Computed values

We ran EAM (force field) on the Co-Ni-Cu-Al compound CoNiCuAl2 (space group P3m1) and found that its frequency of the lowest Γ-point optical mode (negative values denote imaginary frequencies) is 113.4 cm-1. We ran r2SCAN meta-GGA on the yttrium iron indium sulfide Y3FeInS7 (space group P6_3) and found that its ΔHf is -1.68 eV atom⁻¹. We ran r2SCAN meta-GGA on VInO4-V (+2.4% (001) biaxial strain, out-of-plane dimension fixed) and found that its mean distance to the closest neighbouring atom is 1.853 Å, its shortest O–X distance (X in the first shell) is 1.754 Å and its maximum first-shell O–neighbour separation r_max is 2.364 Å. We ran SevenNet-l3i5 (machine-learned potential) on the Mo-Co compound MoCo3 (space group R-3m) and found that its average volume per atom is 11.6 Å³ per atom. When MoCo3 (P63/mmc) is measured, the volume is 11.69 Å³/atom (diffraction).